DFT results

## Li3O2 in R-3m, rhombohedral
PBEsol results
density: 1.251 g/cm³
average nearest-neighbor distance: 1.781 Å
cell length a: 6.162 Å
mean bond length between the Li site and its 2 nearest neighbours: 1.781 Å

## Cd2B2SiO7 in P-421m
r2SCAN results
density: 5.350 g/cm³
average nearest-neighbor distance: 1.631 Å
cell length a: 7.084 Å
c-axis length: 4.781 Å
mean bond length between the Cd site and its 8 nearest neighbours: 2.422 Å

## Sn4C2AsSe in P-6m2, hexagonal
r2SCAN results
density: 7.218 g/cm³
average nearest-neighbor distance: 2.565 Å
cell length a: 3.670 Å
c-axis length: 12.88 Å
mean bond length between the Sn site and its 3 nearest neighbours: 2.488 Å

## V8Re in I4/mmm, tetragonal
r2SCAN results
density: 8.176 g/cm³
average nearest-neighbor distance: 2.575 Å
cell length a: 8.994 Å
c-axis length: 2.981 Å
mean bond length between the Re site and its 8 nearest neighbours: 2.594 Å

## BiMnO3 in R3m, rhombohedral
r2SCAN results
density: 8.196 g/cm³
average nearest-neighbor distance: 2.012 Å
cell length a: 5.571 Å
c-axis length: 7.053 Å
mean bond length between the Mn site and its 6 nearest neighbours: 2.001 Å
experiment: BiMnO3 (perovskite): density 8.43 g/cm³ (from unit-cell volume)

## Hf3Fe2Ni in I4/mmm, tetragonal, I4/mmm order with 67% unlike pairs
r2SCAN results
density: 12.68 g/cm³
average nearest-neighbor distance: 2.714 Å
cell length a: 4.420 Å
c-axis length: 18.93 Å

## PtZrSnSe6 in P312, trigonal
r²SCAN+rVV10 results
density: 6.348 g/cm³
average nearest-neighbor distance: 2.577 Å
cell length a: 6.489 Å
c-axis length: 6.305 Å
mean bond length between the Pt site and its 6 nearest neighbours: 2.539 Å

## Zr2Ru6C in Fm-3m, cubic
r2SCAN results
density: 10.40 g/cm³
average nearest-neighbor distance: 2.227 Å
cell length a: 7.996 Å
mean bond length between the Zr site and its 12 nearest neighbours: 2.828 Å

## La2Ni3MnPb4 in P-4m2, tetragonal
r2SCAN results
remark: not the ground state
density: 9.874 g/cm³
average nearest-neighbor distance: 2.790 Å
cell length a: 4.583 Å
c-axis length: 10.71 Å
mean radius of the first coordination shell around the lead site: 2.670 Å

## HgTe in P42/mnm
r2SCAN results
density: 7.248 g/cm³
average nearest-neighbor distance: 2.812 Å
cell length a: 8.038 Å
c-axis length: 4.655 Å
mean bond length between the Hg site and its 4 nearest neighbours: 2.858 Å
experiment: HgTe (coloradoite, F-43m): density 8.0855 g/cm³ (X-ray)

## CN in P63mc
r2SCAN results
density: 3.337 g/cm³
average nearest-neighbor distance: 1.320 Å
cell length a: 2.657 Å
c-axis length: 4.236 Å
shortest distance between carbon and a neighbouring atom: 1.320 Å

## Ca3FeRuSe8 in R3m, rhombohedral
r2SCAN results
density: 4.532 g/cm³
average nearest-neighbor distance: 2.426 Å
cell length a: 6.667 Å
c-axis length: 25.95 Å
mean radius of the first coordination shell around the selenium site: 2.284 Å

## YGe in P63/mmc, hexagonal, started as wurtzite
r2SCAN results
density: 4.237 g/cm³
average nearest-neighbor distance: 2.875 Å
cell length a: 5.043 Å
c-axis length: 5.749 Å
shortest distance between yttrium and a neighbouring atom: 2.875 Å

## Sc3Co4Si4 in Immm, orthorhombic
r2SCAN results
density: 5.257 g/cm³
average nearest-neighbor distance: 2.428 Å
cell length a: 3.778 Å
cell length b: 6.454 Å
c-axis length: 12.51 Å
mean bond length between the Co site and its 5 nearest neighbours: 2.373 Å

## Ba2AgCu4Sb3 in P-4m2, tetragonal
r2SCAN results
density: 7.266 g/cm³
average nearest-neighbor distance: 2.827 Å
cell length a: 4.636 Å
c-axis length: 10.66 Å
mean radius of the first coordination shell around the copper site: 2.674 Å

## Hg3Zn4Te7 in R3m, rhombohedral, R3m order with 29% unlike pairs
r2SCAN results
density: 6.620 g/cm³
average nearest-neighbor distance: 2.698 Å
cell length a: 4.457 Å
c-axis length: 76.82 Å

## CsYCdSe3 in Cmcm, orthorhombic
PBEsol results
density: 5.173 g/cm³
average nearest-neighbor distance: 2.812 Å
cell length a: 4.217 Å
cell length b: 15.85 Å
c-axis length: 10.97 Å
mean bond length between the Y site and its 6 nearest neighbours: 2.892 Å
experiment: density 5.114 g/cm³ (orthorhombic, 153 K, calculated from X-ray cell), a = 4.239, b = 15.819, c = 11.064 Å (153 K, diffraction, on the paper's own axes)

## MnFeCd in Pnma
PBEsol results
density: 8.566 g/cm³
average nearest-neighbor distance: 2.578 Å
cell length a: 4.785 Å
cell length b: 4.470 Å
c-axis length: 8.093 Å
mean bond length between the Cd site and its 12 nearest neighbours: 2.760 Å

## Pb3SnZn2Te6 in P3m1, trigonal
PBEsol results
density: 7.761 g/cm³
average nearest-neighbor distance: 3.019 Å
cell length a: 4.329 Å
c-axis length: 21.58 Å
mean bond length between the Zn site and its 6 nearest neighbours: 2.905 Å

## Ba2BiPbS6 in P4/mmm, tetragonal
r2SCAN results
density: 5.186 g/cm³
average nearest-neighbor distance: 2.813 Å
cell length a: 5.205 Å
c-axis length: 10.44 Å
mean bond length between the Bi site and its 2 nearest neighbours: 2.602 Å

## RbIn3I4 in Cmmm, orthorhombic
HSE06 results
density: 4.267 g/cm³
average nearest-neighbor distance: 3.543 Å
cell length a: 10.12 Å
cell length b: 14.29 Å
c-axis length: 5.049 Å
mean bond length between the In site and its 6 nearest neighbours: 3.553 Å

## Na2H2Te in C2/c
HSE06 results
density: 2.896 g/cm³
average nearest-neighbor distance: 2.132 Å
cell length a: 9.142 Å
cell length b: 5.192 Å
c-axis length: 9.058 Å
∠(a, c) of the conventional cell: 110.5 deg

## Y3Ni4Pb4 in Immm, orthorhombic
r2SCAN results
density: 9.714 g/cm³
average nearest-neighbor distance: 2.761 Å
cell length a: 4.417 Å
cell length b: 7.138 Å
c-axis length: 14.43 Å
mean radius of the first coordination shell around the lead site: 2.899 Å

## SnSi3Sb4S4 in P1, triclinic
rev-vdW-DF2 results
density: 4.175 g/cm³
average nearest-neighbor distance: 2.367 Å
cell length a: 6.848 Å
cell length b: 6.870 Å
c-axis length: 7.890 Å
mean bond length between the Sb site and its 3 nearest neighbours: 2.775 Å

## UPS in I4/mmm
PBEsol results
density: 9.410 g/cm³
average nearest-neighbor distance: 2.704 Å
cell length a: 3.735 Å
c-axis length: 15.23 Å
mean bond length between the P site and its 8 nearest neighbours: 2.713 Å

## Ta4TiFe in C2/m, monoclinic
r2SCAN results
density: 13.79 g/cm³
average nearest-neighbor distance: 2.716 Å
cell length a: 10.13 Å
cell length b: 3.183 Å
c-axis length: 6.554 Å
∠(a, c) of the conventional cell: 109.5 deg

## Cu3Au2AgPb2 in Amm2, orthorhombic
r2SCAN results
density: 12.11 g/cm³
average nearest-neighbor distance: 2.666 Å
cell length a: 3.770 Å
cell length b: 6.454 Å
c-axis length: 12.47 Å
mean radius of the first coordination shell around the copper site: 2.724 Å

## GeRhF6 in R-3, rhombohedral
r2SCAN results
density: 4.915 g/cm³
average nearest-neighbor distance: 1.854 Å
cell length a: 4.971 Å
c-axis length: 13.71 Å
mean bond length between the Ge site and its 6 nearest neighbours: 1.815 Å

## Sn7Si in P-4m2, tetragonal
r2SCAN results
density: 5.374 g/cm³
average nearest-neighbor distance: 2.765 Å
cell length a: 4.539 Å
c-axis length: 12.88 Å
mean bond length between the Sn site and its 4 nearest neighbours: 2.800 Å

## AsS2 in P-3m1
PBEsol results
density: 3.863 g/cm³
average nearest-neighbor distance: 2.455 Å
cell length a: 3.420 Å
c-axis length: 5.899 Å
mean bond length between the S site and its 6 nearest neighbours: 2.938 Å

## CaO, +2.4% uniaxial strain along [110]
HSE06 results
density: 3.326 g/cm³
average nearest-neighbor distance: 2.386 Å
shortest Ca–X distance (X in the first shell): 2.386 Å
longest Ca bond length in the first coordination shell: 2.423 Å
mean transverse normal strain: -0.501 %
experiment: unstrained CaO (lime, cubic, Fm-3m): density 3.32 g/cm³

## Mg3NbO4 in Cmmm, orthorhombic
r2SCAN results
density: 4.867 g/cm³
average nearest-neighbor distance: 2.094 Å
cell length a: 6.205 Å
cell length b: 8.731 Å
mean bond length between the Nb site and its 6 nearest neighbours: 2.236 Å